Q: What does r²SCAN+rVV10 give for In<sub>2</sub>Al<sub>2</sub>Si<sub>3</sub>O<sub>10</sub> [Fdd2, orthorhombic]?
A: The net magnetization is 0.00 μB/atom.

Task: estimate the DFT-r2SCAN result for Cs<sub>3</sub>P<sub>11</sub> [R32, rhombohedral].
Answer: calculated density 2.56 g cm⁻³, energy above the convex hull of competing phases 42 meV atom⁻¹ and cohesive energy 3.19 eV atom⁻¹

Task: estimate the DFT-HSE06 result for Ra<sub>2</sub>SnO<sub>4</sub> [I4/mmm, tetragonal].
Answer: net magnetization 0.00 μB/atom

As measured, Cu2NiSn (alloy, Fm-3m) has a formation enthalpy of -56.39 kJ/mol (298 K, tin solution drop calorimetry).
Q: What does r²SCAN+rVV10 give for Cu<sub>2</sub>NiSn [F-43m, cubic]?
A: The ΔE<sub>f</sub> is -0.03 eV atom⁻¹.

Task: estimate the DFT-PBEsol result for CaHgIn<sub>2</sub> [Cmcm, orthorhombic].
Answer: ξ<sub>clean</sub> 560 nm, λ × mean-squared phonon energy 60 meV², superconducting gap variation over the Fermi surface 24 %, defect-free London length λ<sub>L</sub> 48 nm and electron-phonon-coupling-weighted log-average phonon energy 7.3 meV

Q: What does DFT-r2SCAN give for CaSnP2Se6 [R3]?
A: The calculated E<sub>g</sub> is 1.78 eV.

Q: What does r²SCAN+rVV10 give for Ga<sub>2</sub>GeSe<sub>2</sub> [P3m1, trigonal]?
A: The calculated density is 5.06 g cm⁻³, the energy above the convex hull of competing phases is 9 meV atom⁻¹ and the cohesive energy is 3.63 eV atom⁻¹.

Q: What does DFT-PBE give for BaAu<sub>2</sub>Bi<sub>2</sub> [P2<sub>1</sub>/m, monoclinic]?
A: The calculated density is 10.62 g cm⁻³, the energy above the convex hull of competing phases is -28 meV atom⁻¹, the cohesive energy is 3.14 eV atom⁻¹ and the DOS at E<sub>F</sub> is 0.39 per eV per atom.

Task: estimate the HSE06+D3 result for GaF3 [R-3c].
Answer: net magnetization 0.00 μB/atom

Q: What does DFT-r2SCAN give for Ca<sub>3</sub>CuH<sub>8</sub> [P4/mmm, tetragonal]?
A: The calculated density is 2.58 g cm⁻³, the energy above the convex hull of competing phases is 26 meV atom⁻¹, the cohesive energy is 2.88 eV atom⁻¹ and the DOS at E<sub>F</sub> is 0.09 per eV per atom.

Q: What does DFT-r2SCAN give for LuOCl (lutetium oxychloride) [P4/nmm, tetragonal]?
A: The ε<sub>∞</sub> is 4.12.

Task: estimate the r²SCAN+rVV10 result for TaMoS<sub>4</sub> [Pm, monoclinic].
Answer: ΔE<sub>f</sub> -1.09 eV atom⁻¹